DFT results

PtZnIn (F-43m)
functional: PBEsol
cell volume per atom: 19 A^3/atom

CaAlSi (I41md)
functional: SevenNet-l3i5 (machine-learned potential)
ΔHf: -0.4 eV/atom

WMoIrCo (Pmmm)
functional: r2SCAN
cell volume per atom: 14 A^3/atom

Pt3Cu2 (R-3m), at p = 8 GPa
functional: PET-OMat-S (machine-learned potential)
cell volume per atom: 14 A^3/atom

MgZn2O3 (Cmc21)
functional: HSE06
computed lowest direct band-gap energy E_dir: 3.145 eV
observed: MgZn2O3 (alloy, P63mc): band gap = 3.99 eV (film, optical transmission)

Cu3GeS4 (I-42m), on the lattice of Ag3GeS4
functional: r2SCAN
mean NN distance: 2.402 Å
mean distance d_avg of the 4 nearest atoms from the Cu site: 2.467 Å

ordered Cd0.75Mg0.25S0.5Te0.5 (R3m)
functional: PBEsol
single-crystal elastic constant C44: 12.29 GPa
Poisson's ratio (Voigt–Reuss–Hill average): 0.360
vL (polycrystal): 3.683 km/s
shear sound speed (polycrystalline): 1.720 km/s
Debye temperature from elastic constants: 188.1 K

ordered RbSbS0.5Te0.5Se (P1)
functional: PET-OMAD-S (machine-learned potential)
remark: doubtful: the cell and its end members may not have kept one structure
excess enthalpy over a mechanical mixture of P1 Rb2Sb2SSe3 and P1 Rb2Sb2STe3: 4.279 meV atom⁻¹